crystal & space group & case & method & remark & calculated smallest direct gap [eV] & measured \\
\hline
SiO$_2$ & Pna2$_1$ & - & PBEsol & - & 5.849 & SiO2 (P42/mnm): optical gap = 8.75 eV (single crystal, 290 K, optical absorption threshold) \\
PtSnS$_4$ & P2/m & +1% equibiaxial strain in (001) & LDA & - & 1.003 & - \\
W4SSe7 & P3m1 & - & HSE06@PBE & - & 1.629 & - \\
GeSi$_5$C$_6$ & P3m1 & lattice parameters set to SnSi$_5$C$_6$ values & HSE06@PBE & - & 4.134 & - \\
In$_2$GeHfO$_7$ & Cm & +1.5% equibiaxial strain in (001) & HSE06@PBE & - & 4.048 & - \\
Ge$_2$Ga$_2$O$_5$ & P$\bar{3}$m1 & - & r2SCAN+rVV10 & - & 1.224 & - \\
Li$_3$As & Fm$\bar{3}$m & - & SCAN & - & 3.281 & - \\
NaLiSe & F-43m & - & GW (G0W0 from PBE) & - & 4.086 & - \\
ZrHfGe$_2$O$_8$ & I$\bar{4}$m2 & - & PBE & - & 4.250 & - \\
diamond cubic Si & - & - & GW (G0W0 from PBE) & - & 3.170 & smallest direct gap = 3.5 eV (approximate value) \\
InScAl2O6 & I-42m & on the lattice of YScAl2O6 & HSE06 & - & 3.045 & - \\
Pb$_2$NaRbI$_6$ & P4/mmm & - & HSEsol & - & 1.431 & - \\
Sn$_3$TiS$_4$Se$_4$ & Cm & under uniaxial strain of +3% in the [100] direction & BLYP & doubtful: the gap is so narrow that the bands may be crossed or inverted & 0.097 & - \\
Cd$_4$Hg$_3$SeTe$_6$ & Cm & - & LAK & - & 0.471 & - \\
beta-Ge$_3$N$_4$ & - & under uniaxial strain of +1.6% in the [0001] direction & PBE & - & 1.766 & - \\
YLuO3 & P3m1 & +2.4% uniaxial strain along [0001] & HSE06@PBE & - & 6.151 & - \\